Computed values

crystal  space group  case  theory  remark  result  experiment
CoWSi2  P4/mmm, No. 123  -  r²SCAN  -  volume 12.4 Å^3/atom  -
cubic BaZrO3  Pm-3m  -2.4% uniaxial strain along [001]  GGA-PBEsol  -  volume 14.5 Å^3/atom  unstrained BaZrO3 (Pm-3m): volume 14.73 Å³/atom (diffraction)
PbSnSbBi  R3m  at 0.5 GPa  GGA-PBE  -  lattice parameter along the a axis 4.868 Å; lattice parameter c 20.00 Å; ρ_calc 7.968 g/cc; mean NN distance 3.214 Å; shortest Bi–neighbor distance in the first coordination shell 3.238 Å; d_max from Bi to its first coordination shell 3.330 Å  -
LaLuIn2O6  R32, No. 155  -  GGA-PBEsol  -  lowest optical phonon frequency at Γ (imaginary shown as negative) -166.3 1/cm  -
Mo4SSe7  Cm, No. 8  -  GFN1-xTB (tight binding)  doubtful: it relaxed to a cell whose proportions differ from the given one's by over 8%  effective mass of electrons 1.04 mₑ  -
LiFeNbO4  Imma  -1.2% uniaxial strain along [100]  LDA  -  d_max from Li to its first coordination shell 1.978 Å; ⟨ε⊥⟩ 0.351 %  -
Ta2NbN3  Cm, No. 8  +2% (001) biaxial strain  GGA-PBE  -  calculated electronic band gap 0.00 eV  -
Sr2NbTiO6  P4/mmm, No. 123  +3% (110) biaxial strain  GGA-PBEsol  -  lattice parameter along the a axis 3.981 Å; lattice parameter c 8.153 Å; ρ_calc 5.302 g/cc; mean NN distance 2.150 Å; shortest O–neighbor distance in the first coordination shell 1.990 Å; d_max from O to its first coordination shell 2.041 Å  -
Ba2FeNbO6 (barium iron niobate)  P4/mmm, No. 123  -3% (001) biaxial strain  GGA-PBE  -  N(E) within ~0.2 eV of EF 0.212 states/eV per atom; spin polarization near the Fermi level -48.63 %; highest spin moment of any atom 3.247 Bohr magnetons; mean in-plane normal stress in the tension-positive convention -8.546 GPa  -
Ca3BAsO3  P63/mmc, No. 194  -  r²SCAN+D3(BJ)-ATM  -  effective mass of electrons 0.29 mₑ  -
Mn2OS  P-6m2, No. 187  at 10 GPa  GGA-PBEsol  -  lattice parameter along the a axis 2.902 Å; lattice parameter c 5.485 Å; ρ_calc 6.555 g/cc; mean NN distance 2.148 Å  -
BiBr3 (bismuth bromide)  P6322, No. 182  -3% (0001) biaxial strain  LDA  -  volume 31.0 Å^3/atom  unstrained BiBr3 (C2/m): volume 36.37 Å³/atom (diffraction)